At the DFT-PBEsol level, CoIr (space group P$\bar{3}$m1) shows a net moment of 0.82 μB per atom.

According to DFT-r2SCAN, the (100) surface of IrCeGe$_{3}$ (space group I4mm) (t$_{film}$ = 4.4 Å) has a net moment of 0.11 μB per atom.

At the HSEsol level, NiV2O6 (space group Amm2) shows a net moment of 0.22 μB per atom.

According to MS-B86bl, the (101) surface of Cu$_{2}$CoSc$_{3}$ (space group P4/mmm) (t$_{film}$ = 9.0 Å) has a net moment of 0.06 μB per atom.

At the PBEsol+SOC level, the (110) surface of CrGdO$_{4}$ zircon (t$_{film}$ = 5.1 Å) shows a net moment of 1.33 μB per atom.

At the DFT-PBEsol level, Ga$_{12}$Mn (space group Im$\bar{3}$) shows a net moment of 0.03 μB per atom.

At the DFT-PBEsol level, the (100) surface of Mn$_{2}$MoB$_{4}$ (space group Immm) (t$_{film}$ = 6.0 Å) shows a net moment of 0.60 μB per atom.

According to DFT-HSE06, MnMg$_{2}$Br$_{6}$ (space group P$\bar{3}$1m) has a net moment of 0.56 μB per atom.

At the vdW-DF2 level, USeTe (space group Pnma) shows a net moment of 0.67 μB per atom. In the lab, it shows a saturation moment per atom of 0.54 μB (magnetisation).

According to LDA+SOC, the (100) surface of tetragonal CeRh<sub>2</sub>Ge<sub>2</sub> (space group I4/mmm, no. 139) (8.2-Å-thick slab) has a net moment of 0.06 μB per atom.

According to PBEsol+SOC, InRh$_{2}$Pu$_{2}$ (space group P4/mbm) has a net moment of 1.74 μB per atom.

According to DFT-r2SCAN, CoAl$_{3}$Mo$_{2}$Ti$_{6}$ (space group Cmmm) has a net moment of 0.09 μB per atom.